Calculated properties

Formula	Space group	System	Theory	Volume [Å³/atom]	observed
Mo2Co3Si4	Imm2	+1.2% biaxial strain in the (001) plane	r2SCAN	13.7	-
3R-TaS2	R3m	-0.5% biaxial strain in the (0001) plane	rev-vdW-DF2	19.1	unstrained TaS2 (Fmm2): volume = 35.06 Å³/atom (diffraction)
LaHfSbO₆	P312	biaxial ε_∥ = +0.5%, (11-20) plane	r2SCAN	14.4	-
Sr2YFe3O9	P-3m1	-	PBEsol	10.7	-
MoPt2Se5Te	Cm	+1.5% uniaxial strain along [010]	optPBE-vdW	24.5	-
Sc-Pt-Ni-In compound Sc₄PtNi₂In	R-3m	-	MACE-MPA-0 (machine-learned potential)	18.1	-
Ca₂Fe₂Ge₂N	C2/m	-	PBEsol	15.9	-
Ru-In compound RuIn₃	P4₂/mnm	-	r2SCAN	22.6	-
In8P3Sb5	Cm	Cm order with 42% unlike pairs	PET-OMat-S (machine-learned potential)	32.4	-
lanthanum osmium rhodium silicide (La₂OsRhSi₄)	Amm2	ε_[100] = +1%, uniaxial	r2SCAN	19.2	-
platinum gallium germanide (Pt₈GaGe₂)	Immm	-	HSE06	15.3	-
C₆H₅ClN₂	P-1	-	HSE06+D3	11.7	volume = 12.61 Å³/atom (123 K, diffraction)